Calculated properties

Q: What does WC give for TaNbSe5 in I4mm?
A: The calculated Eg is 0.0 eV.

Q: What does GFN1-xTB (tight binding) give for Mo2SSe3 in P3m1 (-1% (0001) biaxial strain) (remark: doubtful: it relaxed to a cell whose proportions differ from the given one's by over 8%)?
A: The calculated Eg is 0.9 eV.

Q: What does PBE+D3(BJ) give for PdPbBi in I4mm ((001) plane strained biaxially by +1.5%, remaining dimensions unchanged)?
A: The calculated Eg is 0.0 eV.

Q: What does DFT (PBE) give for TiNbV2N4 in P3m1 ((0001) plane strained biaxially by -4.5%, remaining dimensions unchanged)?
A: The calculated Eg is 0.0 eV.

Q: What does PBE0 give for Cd2SSe in P3m1 (-1.2% biaxial strain in the (0001) plane)?
A: The calculated Eg is 2.1 eV.

Q: What does PBE+D3(BJ) give for Mo3ReS8 in P-6m2 (-3.6% biaxial strain in the (0001) plane, other dimensions held)?
A: The calculated Eg is 0.0 eV.

Task: estimate the WC result for a two-dimensional crystal of Bi2S3.
Answer: calculated Eg 1.0 eV

Q: What does DFT-LDA give for NbWMo2S8 in Pmm2 (-3% (010) biaxial strain)?
A: The calculated Eg is 0.0 eV.

Q: What does PW91 give for LiGaO2 in R3m?
A: The calculated Eg is 0.7 eV.
As measured, LiGaO2 (Pna21) has an optical gap of 5.6 eV (at an unstated temperature, on a sample made by ion exchange).

Q: What does DFT-LDA give for Sn2Ge2Se3Te in Pm?
A: The calculated Eg is 0.5 eV.

Task: estimate the GW (G0W0@PBE) result for GeO2 in I41/amd.
Answer: calculated Eg 4.6 eV
Experimentally, GeO2 (rutile, P42/mnm) has a band gap of 4.68 eV (10 K, optical absorption).

Q: What does DFT (r2SCAN) give for InAuSb2 in C2/m?
A: The calculated Eg is 0.0 eV.

Task: estimate the r²SCAN+D3(BJ) result for GeSiN2 in R3m.
Answer: calculated Eg 2.0 eV

Q: What does HSE06@PBE give for MgCdSnO3 in P3m1?
A: The calculated Eg is 0.7 eV.

Q: What does GW (G0W0@PBE) give for Sr2BN2Br in R-3m?
A: The calculated Eg is 4.0 eV.

Task: estimate the GW (G0W0@LDA) result for fluorite HfO2.
Answer: calculated Eg 5.5 eV
As measured, HfO2 (phase not stated) has a band gap of 5.8 eV.

Task: estimate the GLLB-SC result for zinc-blende BeSe in F-43m (+4.5% shear strain between [110] and [001]).
Answer: calculated Eg 3.9 eV
As measured, unstrained BeSe (F-43m) has a band gap of 4.0 eV.

Task: estimate the DFT (PBE) result for SnSiO4 in Cmmm.
Answer: calculated Eg 2.1 eV

Q: What does DFT (PBE) give for SnZrSe3Te in P21/m?
A: The calculated Eg is 0.0 eV.

Q: What does DFT (PBEsol) give for HfTiNbN3 in I4mm (+1.5% (110) biaxial strain)?
A: The calculated Eg is 0.0 eV.

Task: estimate the DFT-LDA result for BaSrHfZrO6 in P2/m (at 8 GPa).
Answer: calculated Eg 3.3 eV

Q: What does HSE06@PBE give for a two-dimensional crystal of MoCl3 (strained +1.2% along both in-plane axes)?
A: The calculated Eg is 1.6 eV.

Q: What does DFT-LDA give for Sn3C3Si2 in P3m1?
A: The calculated Eg is 0.0 eV.

Q: What does DFT (PBE) give for CrSb2 in Fdd2 ((010) plane strained biaxially by +3%, remaining dimensions unchanged)?
A: The calculated Eg is 0.0 eV.
In the lab, unstrained CrSb2 (marcasite, Pnnm) shows a band gap of 0.07 eV.

Task: estimate the PBE0@PBE result for a sheet of AuBr.
Answer: calculated Eg 3.8 eV

Task: estimate the DFT (PBE) result for ZrO2 in P42/nmc (+1.5% biaxial strain in the (110) plane).
Answer: calculated Eg 4.0 eV
Experimentally, unstrained ZrO2 (tetragonal, P42/nmc) has a band gap of 5.8 eV.

Q: What does HSE06@PBE give for CsMgF3 in Pm-3m?
A: The calculated Eg is 9.1 eV.

Task: estimate the GLLB-SC result for Pb2SiN2Cl2 in C2/m (at a pressure of 2 GPa).
Answer: calculated Eg 3.9 eV

Task: estimate the DFT (PBE) result for LuTaO4 in P-4m2 (remark: doubtful).
Answer: calculated Eg 2.2 eV

Task: estimate the hybrid DFT (HSE06) result for Ti3SiC4 in P-43m.
Answer: calculated Eg 1.7 eV

Task: estimate the HSE06@PBE result for α-CaF2 (+2.4% (001) biaxial strain).
Answer: calculated Eg 9.2 eV
Experiment gives unstrained CaF2 (Fm-3m) a band gap of 12.0 eV (298 K).

Q: What does optB88-vdW give for ZrTiSi2 in Pmn21 ((010) plane strained biaxially by +2%, remaining dimensions unchanged)?
A: The calculated Eg is 0.0 eV.